crystal, space group, system, theory, remark, volume [Å³ per atom], expt.
Cr2Rh3, "I4/mmm, tetragonal", -, DFT-PBEsol, -, 12.6, -
Cs2InF5, "P4/mmm, tetragonal", -, SevenNet-0 (machine-learned potential), -, 25.1, -
CHBr3, P63, at 3 GPa, HSE06+D3, -, 20.6, -
trimethylamine borane (C3H12BN), "R3m, rhombohedral", -, rVV10, -, 7.6, "volume = 8.25 Å³/atom (150 K, diffraction)"
Ti6Fe2Co3Ir, "I4mm, tetragonal", -3% equibiaxial strain in (110), DFT-r2SCAN, doubtful, 13.1, -
Ba2Ag2Te2Se, "C2/m, monoclinic", -, DFT-PBEsol, -, 32.4, -
C8H6O4, "P-1, triclinic", pressure: 1 GPa, r2SCAN+rVV10, -, 8.6, "C8H6O4 (P-1) at ambient pressure: volume = 9.85 Å³/atom (298 K, diffraction)"
C7H4F2Se, P21/m, at 0.5 GPa, r2SCAN+D4, -, 12.9, -
MnCo2In, "Fm-3m, cubic", -, optB88-vdW, -, 13.2, -
Ni5Cu7, P3m1, at 1.5 GPa, EAM (force field), -, 11.4, -
HfCr2N, Cmmm, -, PET-OMat-S (machine-learned potential), -, 12.4, -
SnSi4, I-4m2, -1% biaxial strain in the (001) plane, DFT-PBEsol, -, 22.3, -